At the mBJ level, matlockite-type BaFCl in P4/nmm shows a calculated max. energy gap near E_F of 7.042 eV and a calculated energy of the lowest unoccupied state relative to the highest occupied state of 7.042 eV.

At the hybrid DFT (HSE06) level, F substituting for O (6-fold site) in Ba2CaMoO6 in I4/m (16.7% F) shows a calculated max. energy gap near E_F of 1.976 eV, a calculated energy of the lowest unoccupied state relative to the highest occupied state of 1.321 eV, a total spin magnetic moment of the cell of 1 μB and a maximum local spin moment of 0.793 μB.

At the PBEsol+D3(BJ) level, trigonal Sn2S3Se in P3m1 shows a calculated max. energy gap near E_F of 0.558 eV and a calculated energy of the lowest unoccupied state relative to the highest occupied state of 0.558 eV.

According to DFT-PBE, trigonal Al3ScO6 in P-3m1 has a calculated max. energy gap near E_F of 4.193 eV and a calculated energy of the lowest unoccupied state relative to the highest occupied state of 4.193 eV.

At the DFT (LDA) level, the neutral Ga vacancy (V_Ga) in rhombohedral GaSc4N5 in R-3m (40 atoms/cell) (remark: doubtful: the moment doesn't fit the electron count, so bands are partly filled on this k-mesh) shows a calculated max. energy gap near E_F of 0.410 eV and a calculated energy of the lowest unoccupied state relative to the highest occupied state of 0.000 eV.

According to AM05, orthorhombic LiHS in Pcca has a calculated max. energy gap near E_F of 3.454 eV and a calculated energy of the lowest unoccupied state relative to the highest occupied state of 3.454 eV.

In experiments on Ge0.8Si0.2 (alloy, Fd-3m), the band gap is 0.86 eV (single crystal). According to hybrid DFT (HSE06), tetragonal Ge4Si in I-4m2 has a calculated max. energy gap near E_F of 0.907 eV and a calculated energy of the lowest unoccupied state relative to the highest occupied state of 0.907 eV.

As measured, undoped CdCl2 (R-3m) has a band gap of 6.4 eV (single crystal, near-normal-incidence reflectance). According to PBE+D3(BJ), In incorporated on the Cd sublattice (In_Cd) in tetragonal CdCl2 in P-4m2 (on 1 of 8 sublattice sites) has a calculated max. energy gap near E_F of 2.135 eV and a calculated energy of the lowest unoccupied state relative to the highest occupied state of 0.000 eV.

At the HSE06@PBE level, C incorporated on the Ge sublattice (C_Ge) (site 1 of 2) in rhombohedral SnGeTe2 in R3m (on 1 of 8 sublattice sites) shows a calculated max. energy gap near E_F of 0.336 eV and a calculated energy of the lowest unoccupied state relative to the highest occupied state of 0.336 eV.

According to WC, Hf incorporated on the Nb sublattice (Hf_Nb) in rhombohedral BiNbLi2O6 in R3 (on 1 of 4 sublattice sites) has a calculated max. energy gap near E_F of 1.442 eV and a calculated energy of the lowest unoccupied state relative to the highest occupied state of 0.000 eV.

According to WC, Se incorporated on the P sublattice (Se_P) (next to 3 Ba and 6 Li) in trigonal BaLiP in P31m (on 1 of 9 sublattice sites) has a calculated max. energy gap near E_F of 0.578 eV and a calculated energy of the lowest unoccupied state relative to the highest occupied state of 0.000 eV.

In the lab, undoped ZrBaS3 (Pnma) shows a band gap of 1.92 eV (single crystal, 295 K, band-to-band photoluminescence). According to DFT-PBEsol, the neutral S vacancy (V_S) (next to 1 Zr) in GdFeO3-type ZrBaS3 (40 atoms/cell) (remark: doubtful: the moment doesn't fit the electron count, so bands are partly filled on this k-mesh) has a calculated max. energy gap near E_F of 0.631 eV and a calculated energy of the lowest unoccupied state relative to the highest occupied state of 0.000 eV.

Measurements on undoped BaSnO3 (perovskite, Pm-3m) find a band gap of 3.0 eV (approximate). At the PBE+D3(BJ) level, a neutral Sn vacancy in cubic BaSnO3 in Pm-3m (40-atom cell) (remark: doubtful: the moment doesn't fit the electron count, so bands are partly filled on this k-mesh) shows a calculated max. energy gap near E_F of 1.896 eV and a calculated energy of the lowest unoccupied state relative to the highest occupied state of 0.000 eV.

In experiments on undoped ZrO2 (tetragonal, P42/nmc), the band gap is 5.8 eV. According to PBE0, V substituting for Zr in ZrO2 in P42/nmc (1 in 8) (remark: doubtful) has a calculated max. energy gap near E_F of 3.523 eV.

At the DFT (r2SCAN) level, B-site Zn in LiBSiO₄ in I-4 (1 in 5) shows a calculated max. energy gap near E_F of 6.137 eV and a calculated energy of the lowest unoccupied state relative to the highest occupied state of 0.000 eV.

According to PBE0@PBE, the neutral S vacancy (V_S) (4-fold site) in monoclinic BiCdS2Br in C2/m (30 atoms/cell) has a calculated max. energy gap near E_F of 2.184 eV and a calculated energy of the lowest unoccupied state relative to the highest occupied state of 2.184 eV.

Measurements on Al0.5Ga1.5O3 (alloy, monoclinic beta, C2/m) find a band gap of 5.15 eV (film, XPS energy loss onset). According to DFT (r2SCAN), rhombohedral AlGa3O6 in R3 has a calculated max. energy gap near E_F of 4.080 eV and a calculated energy of the lowest unoccupied state relative to the highest occupied state of 4.080 eV.

At the r²SCAN+D3(BJ)-ATM level, Ag incorporated on the Zn sublattice (Ag_Zn) (site 3 of 4) in orthorhombic Zn7MgO8 in Amm2 (on 1 of 14 sublattice sites) shows a calculated max. energy gap near E_F of 0.852 eV and a calculated energy of the lowest unoccupied state relative to the highest occupied state of 0.000 eV.

At the PBE0@PBE level, trigonal Mg4AsCl5 in P31m shows a calculated max. energy gap near E_F of 4.300 eV and a calculated energy of the lowest unoccupied state relative to the highest occupied state of 4.300 eV.

According to DFT-PBE, Ge3Si3N8 in R-3m has a calculated max. energy gap near E_F of 2.543 eV and a calculated energy of the lowest unoccupied state relative to the highest occupied state of 2.543 eV.

As measured, undoped PbSe (rocksalt, Fm-3m) has a band gap of 0.26 eV (direct). At the rev-vdW-DF2 level, As incorporated on the Se sublattice (As_Se) in orthorhombic PbSe in Cmcm (on 1 of 12 sublattice sites) shows a calculated max. energy gap near E_F of 0.517 eV and a calculated energy of the lowest unoccupied state relative to the highest occupied state of 0.000 eV.

Experiment gives SiC (4H, P63mc) a band gap of 3.28 eV (p-type). At the DFT-PBE level, B incorporated on the C sublattice (B_C) (site 2 of 2) in 4H-SiC (on 1 of 16 sublattice sites) shows a calculated max. energy gap near E_F of 1.539 eV and a calculated energy of the lowest unoccupied state relative to the highest occupied state of 0.000 eV.

At the DFT (r2SCAN) level, Ti incorporated on the In sublattice (Ti_In) in tetragonal AlGa2InAs4 in P-4m2 (on 1 of 4 sublattice sites) shows a calculated max. energy gap near E_F of 0.334 eV and a calculated energy of the lowest unoccupied state relative to the highest occupied state of 0.298 eV.

At the B3LYP level, monoclinic Ta2YLaO8 in C2 shows a calculated max. energy gap near E_F of 5.931 eV and a calculated energy of the lowest unoccupied state relative to the highest occupied state of 5.931 eV.

At the DFT-PBE level, Be incorporated on the Al sublattice (Be_Al) (site 1 of 4) in trigonal Al4Ga2PAs5 in P3m1 (dopant: Be, 25%) (remark: doubtful) shows a calculated max. energy gap near E_F of 0.682 eV.

At the HSE06@PBE level, neutral antisite Ga on the Al sublattice (Ga_Al) in rhombohedral AlGaIn2O6 in R3 (40 atoms/cell) shows a calculated max. energy gap near E_F of 3.483 eV and a calculated energy of the lowest unoccupied state relative to the highest occupied state of 3.483 eV.

According to r²SCAN+D3(BJ), K3Ta2NbO9 in P4/mmm has a calculated max. energy gap near E_F of 2.026 eV and a calculated energy of the lowest unoccupied state relative to the highest occupied state of 2.026 eV.

Experiment gives Mg0.25Zn0.75O (alloy, wurtzite, P63mc) a band gap of 3.8 eV (film, 300 K, optical absorption). At the DFT-PBEsol level, N incorporated on the O sublattice (N_O) (next to 2 Mg and 2 Zn) in orthorhombic Zn3MgO4 in Pmm2 (dopant: N, 12.5%) (remark: doubtful) shows a calculated max. energy gap near E_F of 0.872 eV.

Experiment gives Si0.5Ge0.5 (alloy, amorphous) an optical gap of 1.45 eV (film, hydrogenated a-Si,Ge:H, about 50 at.% Ge, glow discharge, Tauc plot). At the DFT-PBEsol level, neutral antisite Si on the Ge sublattice (Si_Ge) (site 5 of 5) in orthorhombic SiGe in Imm2 (30 atoms/cell) shows a calculated max. energy gap near E_F of 0.358 eV and a calculated energy of the lowest unoccupied state relative to the highest occupied state of 0.358 eV.

According to PBE0, the neutral Zn vacancy (V_Zn) in zincochromite (Cr2ZnO4) (28 atoms/cell) (remark: not the ground state) has a calculated max. energy gap near E_F of 2.961 eV, a total spin magnetic moment of the cell of 22 μB and a maximum local spin moment of 2.799 μB.

According to PBE+D4, tetragonal In2CuLiTe4 in I-4 (with +2% equibiaxial strain applied parallel to (001)) has a calculated max. energy gap near E_F of 0.487 eV and a calculated energy of the lowest unoccupied state relative to the highest occupied state of 0.487 eV.

When undoped SnZnO3 (R3c) is measured, the band gap is 3.4 eV. At the DFT-PBE level, In incorporated on the Sn sublattice (In_Sn) in rhombohedral SnZnO3 in R3c (on 1 of 8 sublattice sites) (remark: doubtful: the moment doesn't fit the electron count, so bands are partly filled on this k-mesh) shows a calculated max. energy gap near E_F of 1.067 eV and a calculated energy of the lowest unoccupied state relative to the highest occupied state of 0.000 eV.